Calculations on LiReO3 (space group R3c) with HSE yield a computed band gap of 0.00 eV.
With HISS, we obtain for the (001) face of strontium orthosilicate (space group Fddd, No. 70) (12.9 Å film) a computed band gap of 5.73 eV.
With optPBE-vdW, we obtain for SrNbO3 (space group R-3m, No. 166) a computed band gap of 0.00 eV.
With r²SCAN, we obtain for the (110) face of Mg2Nb2O7 (space group C2/m, No. 12) (10.4 Å film) a computed band gap of 3.60 eV.
With HISS+SOC, we obtain for the (100) face of Sr5O4 (space group I4/m, No. 87) (8.2 Å film) (remark: doubtful: so small a gap may close between the k-points) a computed band gap of 0.03 eV.
With r²SCAN, we obtain for the (010) face of BiSO3F (space group P21/m, No. 11) (7.1 Å film) a computed band gap of 3.56 eV.
With evGW@r2SCAN, we obtain for Tl3Al3Se4Te2 (space group Cm, No. 8) a computed band gap of 0.69 eV.
With HSE, we obtain for the (10-10) surface of CoAlF6 (space group R-3) (4.3 Å film) (remark: doubtful: the cells may differ in a second way, such as a distortion that only some of them made, so their differences needn't come from the stated change) a computed band gap of 3.51 eV.
Calculations on CsTlF2 (space group C2/m, No. 12) with HSE12s yield a computed band gap of 4.80 eV.
With GGA-PBEsol, we obtain for the (100) face of β-molybdenum monoboride (4.7 Å film) a computed band gap of 0.00 eV. In the lab, bulk MoB (β, Cmcm) shows a band gap of 0 eV (metallic, no gap).
Calculations on the (10-10) face of ScRh4Ga3 (space group R-3m, No. 166) (3.7 Å film) with HSEsol yield a computed band gap of 0.00 eV.
With r2SCAN+SOC, we obtain for the (10-10) face of YbCdSn (space group P-62m, No. 189) (19.4 Å film) a computed band gap of 0.00 eV. Measurements on bulk YbCdSn (P-62m) find a band gap of 0 eV (a metal, no gap).
Calculations on a thin (10-10)-oriented layer of Pd4Cu3Ga2 (about 7 Å thick (on the ordered crystal's own axes)) with HSE yield a computed band gap of 0.00 eV.
With HSE03, we obtain for a thin (11-20)-oriented layer of PtFeO2 (about 8 Å thick (on the ordered crystal's own axes), with Cr for the outermost Fe) a computed band gap of 0.00 eV.
Calculations on the (11-20) face of HfZrBiSb (space group P-3m1, No. 164) (6.2 Å film) with DFT-LDA yield a computed band gap of 0.00 eV.
With HSEsol, we obtain for Cs5CuBi2 (space group R-3m, No. 166) a computed band gap of 0.88 eV.
Calculations on the (110) face of LiTaIrAl (space group F-43m, No. 216) (6.5 Å film) with HSE yield a computed band gap of 0.00 eV.
With HSE, we obtain for Ti2WGe2 (space group P4/mbm) a computed band gap of 0.00 eV.
With r2SCAN+SOC, we obtain for the (100) face of ScRuPtSn (space group I-4m2, No. 119) (10.7 Å film) a computed band gap of 0.00 eV.
Calculations on Li2AgPSe4 (space group I-42m, No. 121) with M06-SX yield a computed band gap of 2.63 eV.
Calculations on the (11-20) surface of K2AgAuTe2 (space group P-6m2) (9.4 Å film) with HSE yield a computed band gap of 2.59 eV.
Calculations on the (010) face of KTlCu2Cl4 (space group I222, No. 23) (11.0 Å film) with HSE yield a computed band gap of 4.18 eV.
Calculations on the (11-20) surface of Ga2Al3PAs4 (space group R3m) (8.0 Å film) with HSE yield a computed band gap of 1.78 eV.
Calculations on CoCu5Al (space group I4mm, No. 107) with PBEsol+DMFT yield a computed band gap of 0.00 eV.
Calculations on Al3GaPAs2Sb (space group P1) with PBE0 yield a computed band gap of 2.31 eV.
Calculations on the (100) face of LaRuGe3 (space group I4mm, No. 107) (6.6 Å film) with HSE03+SOC yield a computed band gap of 0.00 eV.
With HISS, we obtain for the (010) face of LaYIrGa (space group Amm2, No. 38) (8.3 Å film) a computed band gap of 0.00 eV.
Calculations on In2Ga4Te3SSe2 (space group Cm) with optB88-vdW yield a computed band gap of 1.19 eV.
Calculations on AcCdPO (space group P4/nmm, No. 129) with DD-r2SCANH yield a computed band gap of 2.16 eV.
Calculations on a two-dimensional crystal of HfZrV2S8 (space group C2/m, No. 12) (1 layer) with PBEsol+DMFT (remark: doubtful: the cells may differ in a second way, such as a distortion that only some of them made, so their differences needn't come from the stated change) yield a computed band gap of 0.00 eV.
Calculations on the (101) surface of BaGd2PdO5 (space group P4/mbm) (8.7 Å film) with HSE yield a computed band gap of 2.32 eV.
With HSE, we obtain for HgCu2SbS4 (space group Fmm2, No. 42) a computed band gap of 0.00 eV.